Calculated properties

formula; symmetry; system; method; remark; result
MgBe2Se3; Cmc21; temperature: 300; hybrid DFT (HSE06); -; "BTE-predicted c-direction phonon thermal conductivity κ_ph at room temperature in HSE06 20.76 W/m-K; κ_L enhancement of the isotopically pure crystal over natural abundance at room temperature in HSE06 12.4 %"
HfTi4Bi4; I4/m; -; DFT (r2SCAN); -; "maximum atomic magnetic moment μ_max 0.88 μB; saturation magnetisation μ_0M_s 0.24 T; magnitude of the spin polarization at the Fermi level 38 %; energy change from FM to the most stable non-FM ordering 7 meV per magnetic atom"
(10-14)-oriented CaZnO2 surface; R-3m; -; DFT (r2SCAN); -; surface energy 0.64 J/m²
ordered In0.5Ga0.5N; P3m1; -; Boltzmann equation in r²SCAN; -; "fractional contribution of intermode tunnelling to κ_ph at room temperature from the phonon Boltzmann equation in r2SCAN 0.00 %; ratio of κ_L in the most conductive direction to that in the least conductive at room temperature (Boltzmann transport, r²SCAN) 1.28; 300 K lattice thermal conductivity (LTC) in the lowest-κ direction from r2SCAN Boltzmann transport calculations 64.77 W/m-K; r2SCAN Boltzmann-equation mean phonon linewidth relative to frequency at room temperature 0.40 %; direction-averaged lattice contribution to the thermal conductivity at room temperature from Boltzmann transport theory at the r2SCAN level 77.02 W/m-K; mean phonon thermal conductivity κ_ph at room temperature and 20 nm grain size calculated with the r2SCAN functional 11.2 W/m-K"
V2WCr; F-43m; -; DFT (r2SCAN); -; K_0 244 GPa
NaNb3Te4O16; P21/m; -; TASK; -; calculated min. direct gap minus E_g (TASK mGGA) 0.02 eV
K2CuTaSe4; Fddd; -; r²SCAN+rVV10; -; static dielectric constant ε_0 7.7
KTmS2; R-3m; -; the Hubbard-I limit (on PBEsol, with multiplets scaled to measurement); -; "valency of the f-element ion within the Hubbard-I approximation 3; energy cost of promoting an electron from the occupied bands into the f states within Hubbard-I 3.6 eV"
CaAl2Ge2; P-3m1; -; DFT-PBEsol; -; "volumetric mass density 3.76 g/cm³; decomposition energy (negative if stable) -87 meV per atom; DOS at E_F 0.13 per eV per atom"
ordered AgIn0.5Ga0.5O2; C2/m; -; hybrid DFT (HSE06); -; calculated energy band gap 1.75 eV
TaZn2Al; P4/mmm; -; r²SCAN, intrinsic part, bands filled at 300 K; -; "r2SCAN spin Hall conductivity with spin polarization parallel to the spin current 54 ħ/e S/cm; intrinsic spin Hall conductivity calculated with r²SCAN -299 ħ/e S/cm"
Ba4Nb3O10; I4/mmm; -; DFT (r2SCAN); -; "square root of the Fermi-surface average of v_F² 5.05 10⁵ m/s; a-axis plasma frequency 4.05 eV; plasma energy along the b direction 4.05 eV; plasma energy along the c direction 1.50 eV"
Sc4Ga3Ge; Imm2; -; r²SCAN with the coupling to phonons; -; r2SCAN Sommerfeld coefficient 22.08 mJ/(mol K²)
takedaite (Ca3(BO3)2); -; -; r²SCANh; -; calculated energy band gap 6.56 eV
MnCoAl2; I4/mmm; -; DFT (r2SCAN); -; formation energy -0.35 eV per atom
Ba3CaGa3; P63/mmc; -; DFT (r2SCAN); -; calculated energy band gap 0.00 eV
Mn3Ga2Al; P4/mmm; -; DFT (r2SCAN); -; "maximum atomic magnetic moment μ_max 3.43 μB; saturation magnetisation μ_0M_s 0.00 T; magnitude of the spin polarization at the Fermi level 0.00 %; energy change from FM to the most stable non-FM ordering -63 meV per magnetic atom"
Bi2OSe2; P4/nmm; temperature: 300, mass of: Se, mass: 32.1; Boltzmann equation in r²SCAN+rVV10, with Se's mass set to 32.1; -; "average lattice thermal conductivity at room temperature (BTE, r2SCAN) with the atomic mass of one element changed 2.14 W/m-K; largest eigenvalue of κ_lat (r2SCAN, phonon BTE, T = 300 K, one element's mass altered) 2.96 W/m-K; isotopically pure average lattice thermal conductivity at room temperature (r2SCAN, BTE, one element's mass changed) 2.14 W/m-K; mean phonon Γ/ω at room temperature (r2SCAN BTE, atomic mass of one species altered) 6.30 %; wave-like tunneling fraction of the lattice thermal conductivity at room temperature from the Boltzmann transport equation in r2SCAN with the mass of one element altered 10.00 %; Γ_4ph/Γ_total of heat-carrying phonons at room temperature (r2SCAN, BTE, mass of one element changed) 14.0 %"
MnHfCl6; P-31c; temperature: 300; Boltzmann equation in PET-OMat, on a structure that the potential relaxed and DFT didn't; without scattering by spins; "average lattice thermal conductivity at room temperature from the Boltzmann transport equation with a machine-learned potential 1.33 W/m-K; highest principal lattice thermal conductivity at room temperature from the Peierls–Boltzmann equation with a machine-learned force field 1.89 W/m-K; average lattice thermal conductivity without isotope scattering at room temperature from the Boltzmann transport equation with a machine-learned interatomic potential 1.34 W/m-K"
(101)-oriented SiTeS surface; C2/m; -; DFT (r2SCAN); -; surface energy 0.02 J/m²
HfCrB4; P6/mmm; -; DFT (r2SCAN); -; average volume per atom 8.9 Å3/atom
wurtzite BeO; P63mc; -; Kwant, on bands from HSE06 with spin-orbit coupling; or more; zero-bias tunneling resistance 5 log₁₀ of Ω cm²
Cd3BeTe4; P-43m; -; Boltzmann equation in r²SCAN; -; "fractional contribution of intermode tunnelling to κ_ph at room temperature from the phonon Boltzmann equation in r2SCAN 1.99 %; ratio of κ_L in the most conductive direction to that in the least conductive at room temperature (Boltzmann transport, r²SCAN) 1.00; lowest directional κ_L at room temperature (r2SCAN) 4.71 W/m-K; r2SCAN Boltzmann-equation mean phonon linewidth relative to frequency at room temperature 1.20 %; direction-averaged lattice contribution to the thermal conductivity at room temperature from Boltzmann transport theory at the r2SCAN level 4.71 W/m-K"
SrGeO3; Pm-3m; (210) surface; DFT (r2SCAN); -; surface energy 1.11 J/m²
LiTaTeO6; R3; -; r²SCAN, quasi-harmonic to first order; -; α_c (300 K, r²SCAN) 0.7 10⁻⁶/K
ordered Zr0.25Ti0.75SnO3; I4mm; -; hybrid DFT (HSE06); -; formation energy -2.35 eV per atom
Rb2SnO2; P-1; -; HSE06 with spin-orbit coupling; -; "n-region electron density-of-states mass m_de 0.89 m0; calculated E_g^dir − E_g 0.00 eV"
Cu2ZnGeTe2S2; C2; -; r²SCAN+rVV10 with independent particles and HSE06's gap; -; "polarization-dependent absorption edge shift 0.12 eV; ion-clamped dielectric constant within the independent-particle approximation (IPA) 9.91; photovoltaic efficiency limit for an absorber thickness of 500 nm 30.8 %; α(589 nm) 18.41 per μm"
AlTa2O6; P42/mnm; -; PBE0; -; magnetization M 0.00 μB per atom
CaFe2O4; Cmcm; (130) surface; DFT (r2SCAN); -; ionization potential (IP) 4.37 eV
KLiZnO2; C2/m; -; Boltzmann equation in r²SCAN; -; "fractional contribution of intermode tunnelling to κ_ph at room temperature from the phonon Boltzmann equation in r2SCAN 7.00 %; ratio of κ_L in the most conductive direction to that in the least conductive at room temperature (Boltzmann transport, r²SCAN) 2.66; 300 K lattice thermal conductivity (LTC) in the lowest-κ direction from r2SCAN Boltzmann transport calculations 2.35 W/m-K; r2SCAN Boltzmann-equation mean phonon linewidth relative to frequency at room temperature 2.90 %; r2SCAN direction-averaged lattice thermal conductivity κ_L at room temperature 3.99 W/m-K"
Ag2ZnSiS4; Pc; -; r²SCAN+rVV10; -; "r2SCAN-BTE κ_l ∥ a at room temperature 0.60 W/m-K; r2SCAN lattice thermal conductivity κ_L in the b direction at room temperature from the phonon Boltzmann equation 0.55 W/m-K; r2SCAN BTE lattice thermal conductivity along c at room temperature 0.57 W/m-K; phonon MFP at 50% of cumulative κ_L at room temperature from the Boltzmann transport equation with r2SCAN 10.7 nm; κ_L (avg., isotopically pure, 300 K, r2SCAN-BTE) 0.58 W/m-K; τ_4ph⁻¹/τ_tot⁻¹ for heat-carrying modes (r2SCAN-BTE, T = 300 K) 26.5 %"